Formula, Space group, Case, experiment, Functional, Volume [Å³ per atom]
ordered Ga0.5Al0.5BAs2, Amm2, -, -, r²SCAN, 18.0
Ba2Ga3Si, Amm2, -, -, WC, 27.1
hexagonal titanium diboride, -, -0.75% uniaxial strain along [11-20], unstrained TiB2 (P6/mmm): volume = 8.55 Å³/atom (diffraction), MS1, 8.5
Hg5CdS4Te2, P3m1, +3% uniaxial strain along [11-20], -, PET-MAD-S 1.6+D3(BJ) (machine-learned potential), 28.6